DFT results

compound  space group  case  method  result  observed
rhombohedral Bi2PoSe2  R3m, no. 160  -  PET-MAD-S 1.6+D3(BJ) (machine-learned potential)  shear modulus (VRH average) 17.45 GPa; E_VRH 44.94 GPa; C11 69.99 GPa; C12 23.05 GPa; C13 25.11 GPa; C33 41.01 GPa  -
monoclinic BiTe2 (bismuth telluride)  C2/m, no. 12  point defect V_Te^{0} (site 1 of 4), supercell size: 36 atoms  AK13  calculated largest eigenvalue gap in the neighborhood of the Fermi level 0.864 eV; calculated energy of the lowest unoccupied state relative to the highest occupied state 0.864 eV  -
tetragonal Cu-In-Sn compound CuInSn2  P4/mmm, no. 123  -  HSE  density of states within about 0.4 eV of the Fermi energy 0.345 states/eV per atom  -
double perovskite calcium magnesium tungstate  -  -  r²SCAN  V/N 11.6 A^3/atom  volume = 11.60 Å³/atom (293 K, diffraction)